First-principles data

Q: What does r²SCAN give for an isolated sheet of GeSn2S3Se3 in Cm, monoclinic (number of layers: 1) (remark: doubtful)?
A: The conduction band minimum below the vacuum level is 5.3 eV.

Q: What does DFT-LDA give for a sheet of HfZr2Se6 in R-3 (2 layers)?
A: The conduction band minimum below the vacuum level is 5.5 eV.

Experimentally, HfO2 (phase not stated) has an electron affinity of 2.5 eV.
Q: What does GGA-PBEsol give for the (100) surface plane of HfO2 in P4_2/nmc, tetragonal (7.1 Å thick)?
A: The conduction band minimum below the vacuum level is 2.1 eV.

Task: estimate the PBEsol+D3(BJ) result for the (100) surface plane of KLiZnS2 in I-4m2, tetragonal (5.9 Å thick).
Answer: conduction band minimum below the vacuum level 3.1 eV

Q: What does WC give for the (100) surface of Cd2ZnS2Se in Imm2 (6.1 Å film)?
A: The conduction band minimum below the vacuum level is 3.8 eV.

Task: estimate the GGA-PBE result for the (11-20) surface plane of InAl2P3 in P3m1, trigonal (4.0 Å thick).
Answer: conduction band minimum below the vacuum level 3.7 eV

Q: What does GGA-PBE give for an isolated sheet of InSbTe3 (remark: doubtful)?
A: The conduction band minimum below the vacuum level is 4.9 eV.

Q: What does DFT-LDA give for the (010) surface plane of BiSeCl in Pnma, orthorhombic (6.2 Å thick)?
A: The conduction band minimum below the vacuum level is 4.6 eV.

Task: estimate the GGA-PBE result for the (11-20) surface of CdMnTe2 in P-3m1 (4.2 Å film).
Answer: conduction band minimum below the vacuum level 4.7 eV

Experiment gives the (10-10) surface of ZnO (P63mc) an electron affinity of 4.6 eV (single crystal, (10-10) face, sputtered and annealed, extrapolated to time zero after annealing, ARUPS).
Q: What does r²SCAN give for the (10-10) surface plane of wurtzite ZnO (5.7 Å thick)?
A: The conduction band minimum below the vacuum level is 4.4 eV.

Task: estimate the PBEsol+D3(BJ) result for an isolated sheet of SnSSe in P6_3mc, hexagonal (2 ML) (remark: doubtful).
Answer: conduction band minimum below the vacuum level 5.6 eV

Q: What does PBEsol+D3 give for the (100) surface plane of Ga3PAs2 in I-4m2, tetragonal (4.0 Å thick)?
A: The conduction band minimum below the vacuum level is 3.8 eV.

Q: What does GGA-PBE give for a sheet of Bi3SbTe6?
A: The conduction band minimum below the vacuum level is 4.5 eV.

Q: What does HSE06@PBE give for the (100) surface plane of SnSiO4 in P-42_1m, tetragonal (9.1 Å thick)?
A: The conduction band minimum below the vacuum level is 5.2 eV.

Q: What does DFT-LDA give for the (11-20) surface of Pb2SSe in R-3m (8.6 Å film)?
A: The conduction band minimum below the vacuum level is 3.8 eV.

As measured, MgO (rocksalt, Fm-3m) has an electron affinity of 0.85 eV (300 K).
Q: What does HSE03 give for the (001) surface plane of MgO in Fm-3m, cubic (6.3 Å thick)?
A: The conduction band minimum below the vacuum level is 1.6 eV.

Experiment gives CdTe (cubic, F-43m) an electron affinity of 4.4 eV.
Q: What does HSE06@PBE give for the (110) surface plane of sphalerite-type CdTe (9.2 Å thick)?
A: The conduction band minimum below the vacuum level is 3.5 eV.

Q: What does HSE06@PBE give for the (11-20) surface plane of InAlSe3 in R3c, rhombohedral (10.0 Å thick)?
A: The conduction band minimum below the vacuum level is 4.7 eV.

Q: What does PBE+D3(BJ) give for an isolated sheet of InGaSe2 in P3m1, trigonal (2 ML) (remark: doubtful)?
A: The conduction band minimum below the vacuum level is 4.7 eV.

Task: estimate the HSE result for the (100) surface plane of Ga2AlSbAs2 in Imm2, orthorhombic (8.3 Å thick).
Answer: conduction band minimum below the vacuum level 3.8 eV

As measured, CdS (P63mc) has an electron affinity of 4.8 eV (single crystal, photoemission).
Q: What does revPBE+D3(BJ) give for the (10-10) surface of wurtzite CdS in P63mc (14.3 Å film)?
A: The conduction band minimum below the vacuum level is 4.2 eV.

Task: estimate the GGA-PBE result for an isolated sheet of GeBi2Te4.
Answer: conduction band minimum below the vacuum level 4.2 eV

Task: estimate the r²SCAN+D4 result for the (11-20) surface of InGaAsBi in R3m (11.0 Å film).
Answer: conduction band minimum below the vacuum level 4.0 eV

Task: estimate the r²SCAN+D3(BJ) result for the (11-20) surface plane of LiCuClBr in P3m1, trigonal (7.8 Å thick).
Answer: conduction band minimum below the vacuum level 2.6 eV